## trigonal YLuAl₂O₆ [P3̄m1], -2% biaxial strain in the (10-10) plane
PBEsol results
m_e*: 0.39 m0

## orthorhombic Cd₇S₃Se₂Te₂ [Imm2]
mBJ results
theoretical minimum vertical band gap: 1.576 eV

## Mo2SSe3 [P-6m2], -1% biaxial strain in the (0001) plane
PBEsol results
hole effective mass m_h* harmonically averaged over directions: 1.216 m0

## VI2 [P-3m1]
LDA results
C33: 24.49 GPa
C44: 8.26 GPa
maximum local spin moment: 3.183 μB
ν_H: 0.257

## hexagonal WS₂ [P6₃/mmc], -1.2% biaxial strain in the (0001) plane
PBE+D3(BJ) results
strain perpendicular to the (0001) plane: 0.410 %

## Ta2O5 [Cmmm], +0.8% biaxial strain in the (001) plane
PBEsol results
strain energy: 3.179 meV per atom
average of the two in-plane principal stresses (tension taken as positive): 4.533 GPa

## tetragonal ordered In₀.₈Al₀.₂As [I4̄], on the lattice of In4AlP5
PBE results
theoretical minimum vertical band gap: 0.543 eV

## CaF2-type NiSi₂, -1% biaxial strain in the (001) plane
BLYP results
theoretical band gap E_g: 0.00 eV

## cubic SrNbO₃
PBEsol results
a: 4.018 angstrom
ρ: 5.850 g/cc
mean NN distance: 2.175 angstrom
minimum pair distance r_min around Nb sites: 2.009 angstrom
experiment: a = 4.02 Å (cubic perovskite)

## rhombohedral ordered Cd₀.₅Zn₀.₅SnO₃ [R3]
PBEsol results
bulk elastic modulus: 148 GPa

## tetragonal Cd₃S₂Te [I4/mmm]
r2SCAN+rVV10 results
mean atomic volume: 22.7 Å^3/atom

## orthorhombic ordered Ta₀.₅Nb₀.₅C [Imma]
SevenNet-0 (machine-learned potential) results
shear modulus (VRH average): 133.3 GPa
Hill-averaged Young's modulus: 349.2 GPa
frequency of the highest optical mode at Γ in the computed cell: 662.2 cm-1
configurational energy (R3̄m ordering taken as zero): -0.270 meV per atom
ν_H: 0.310
longitudinal wave speed c_L in a polycrystal: 6.660 km s⁻¹

## rhombohedral Sc₂CaHfO₆ [R3̄], at 3 GPa
r2SCAN results
mean atomic volume: 13.0 Å^3/atom

## wurtzite ZnS [P6₃mc], -1% biaxial strain in the (10-10) plane
PET-OMat-S (machine-learned potential) results
strain energy: 1.754 meV per atom
average of the two in-plane principal stresses (tension taken as positive): -1.366 GPa

## tetragonal ordered Zr₀.₅Ti₀.₅O₂ [P4/nbm]
PBE results
remark: doubtful
hole effective mass m_h* harmonically averaged over directions: 2.886 m0

## InGaAl2O6 [R3], +2.4% biaxial strain in the (0001) plane
GW (G0W0@PBE) results
theoretical minimum vertical band gap: 4.406 eV

## antiperovskite MgCo₃C [Pm3̄m]
PBEsol results
magnetic moment per atom: 0.19 μB/atom

## tetragonal Co₄NiSi₁₀ [I4/m], -2.25% biaxial strain in the (001) plane
PBE results
electronic density of states near the Fermi level (within about 0.4 eV): 0.277 states/eV per atom

## orthorhombic ordered Cd₀.₅Zn₀.₅S₀.₅Se₀.₅ [Pmm2], +3.6% uniaxial strain along [010], other dimensions held
PBEsol results
theoretical minimum vertical band gap: 0.716 eV
experiment: Cd0.5Zn0.5S0.5Se0.5 (wurtzite, P63mc): band gap 2.43 eV (film, 300 K, optical transmission)

## trigonal Se [P3₁21]
PBE+D3(BJ) results
C33: 98.71 GPa
C44: 37.21 GPa
experiment: C33 76.1 GPa (trigonal, single crystal, 298 K), C44 14.9 GPa (hexagonal, single crystal, 300 K)

## Cd3SSe2 [Cm], -1.5% uniaxial strain along [001]
r2SCAN results
hole effective mass m_h* harmonically averaged over directions: 0.337 m0
strain energy: 1.249 meV per atom
uniaxial stress (+ tensile, − compressive): -0.861 GPa

## YSc2InAs4 [I4/mmm]
PBEsol results
lowest ω_opt(Γ) (< 0 if imaginary): -29.66 cm-1

## cubic TiSiO₄ [F4̄3m], on the lattice of SnSiO4
LDA results
theoretical band gap E_g: 3.73 eV

## monoclinic Na₃In₂Cl₅ [C2/m]
PET-OMat-S (machine-learned potential) results
mean atomic volume: 27.3 Å^3/atom

## BiGaN2 [R-3m]
MS2 results
electronic density of states near the Fermi level (within about 0.2 eV): 0.080 states/eV per atom

## trigonal Pt₂TlS₃ [P3̄m1], -1.5% biaxial strain in the (0001) plane
SevenNet-l3i5 (machine-learned potential) results
mean atomic volume: 22.9 Å^3/atom

## wurtzite AlP [P63mc], +2% uniaxial strain along [11-20]
LDA results
mean atomic volume: 20.2 Å^3/atom

## trigonal Ru₃Ir₂Co [P3̄m1], +1.5% uniaxial strain along [0001]
PBE results
magnetic moment per atom: 0.22 μB/atom

## trigonal PbZn₂SSe₂ [P3̄m1]
revPBE results
mean atomic volume: 22.1 Å^3/atom

## tetragonal ordered KCd₀.₅Hg₀.₅Cl₃ [P4/mmm], at 4.5 GPa
PBEsol results
mean atomic volume: 25.4 Å^3/atom

## orthorhombic AuGa₄ [Ccce]
PBE results
electronic density of states near the Fermi level (within about 0.4 eV): 0.372 states/eV per atom

## HfZr2S6 [P-3m1], +2.25% shear strain between [1-100] and [11-20]
PET-MAD-S 1.6+D3(BJ) (machine-learned potential) results
strain energy: 1.983 meV per atom
stress in shear: 1.262 GPa